Calculated properties

Tl2WO3(TeO3) in R3m, No. 160 / r²SCAN+rVV10 / volume 15.7 Å³ per atom
La4Ge3 in I-43d, No. 220 / r²SCAN+rVV10 / volume 29.1 Å³ per atom
PdGa2Br8 in C2/m, No. 12 / r²SCAN+rVV10 / volume 31.0 Å³ per atom [experimental value: volume 33.46 Å³/atom (diffraction)]
lead niobate (PbNb2O6) in C2/c, No. 15 / r²SCAN / volume 13.2 Å³ per atom [experimental value: PbNb2O6 (R3m): volume 13.62 Å³/atom (diffraction)]
SnGeS2 in Pmn21, No. 31 / r²SCAN+rVV10 / volume 22.7 Å³ per atom
α-germanium(II) selenide in Pnma, No. 62 / optB86b-vdW / volume 23.7 Å³ per atom [experimental value: volume 22.91 Å³/atom (diffraction)]
YCuAl3 in I4mm, No. 107 / r²SCAN / volume 18.0 Å³ per atom
LiI3 in C2 / r²SCAN+D4 / volume 38.5 Å³ per atom
TiAuCd3 in P4/nmm, No. 129 / r²SCAN+rVV10 / volume 19.3 Å³ per atom
burnt lime (CaO) in P63/mmc, No. 194 / r²SCAN+rVV10 / volume 13.7 Å³ per atom [experimental value: CaO (Fm-3m): volume 13.92 Å³/atom (300 K, diffraction)]
CaCdAsH in P3m1 / r²SCAN / volume 20.2 Å³ per atom
Li2GeSiO4 in Cm / r²SCAN / volume 14.9 Å³ per atom
disodium peroxide (Na2O2) in I41/a, No. 88 / r²SCAN+rVV10 / volume 14.0 Å³ per atom [experimental value: Na2O2 (P-62m): volume 12.48 Å³/atom (diffraction)]
Zn2AuAlSe4 in I-4, No. 82 / r²SCAN / volume 23.5 Å³ per atom
Ga3PTe3 in Pc, No. 7 / r²SCAN+rVV10 / volume 27.2 Å³ per atom
SrCu4Sb2 in R-3m, No. 166 / r²SCAN / volume 19.4 Å³ per atom
Na2Ni3S4 in R-3m, No. 166 / r²SCAN / volume 19.2 Å³ per atom
Na2Te in Fm-3m / r²SCAN / volume 32.1 Å³ per atom [experimental value: volume 32.42 Å³/atom (diffraction)]
PtSe in P4/mbm, No. 127 / r²SCAN / volume 20.6 Å³ per atom
GaVO4 in I-4 / r²SCAN / volume 19.5 Å³ per atom
BaPd2Al2 in I4/mmm / PBEsol / volume 21.5 Å³ per atom
LaBiTa2O8 in C2, No. 5 / r²SCAN+rVV10 / volume 13.3 Å³ per atom
vanadium dioxide fluoride (VO2F) in P21/m, No. 11 / r²SCAN+rVV10 / volume 11.8 Å³ per atom
AgSnSbSe3 in Pmn21, No. 31 / r²SCAN / volume 30.1 Å³ per atom
MgTlSb in Pnma / r²SCAN+rVV10 / volume 28.2 Å³ per atom
NaAcRh4 in F-43m, No. 216 / r²SCAN / volume 18.4 Å³ per atom
C15 ZrV2 in Fd-3m, No. 227 / r²SCAN / volume 17.0 Å³ per atom [experimental value: volume 17.01 Å³/atom (diffraction)]
Mg6COF6 in Fm-3m, No. 225 / r²SCAN / volume 11.2 Å³ per atom
Rb3Ga5Al4 in I-4m2, No. 119 / r²SCAN / volume 25.4 Å³ per atom
distrontium copper trioxide (Sr2CuO3) in Immm, No. 71 / vdW-DF-cx / volume 14.3 Å³ per atom [experimental value: volume 14.54 Å³/atom (diffraction)]
PbPt2O4 in Pnma, No. 62 / r²SCAN / volume 14.8 Å³ per atom
SrAlSn in P3m1, No. 156 / r²SCAN / volume 29.3 Å³ per atom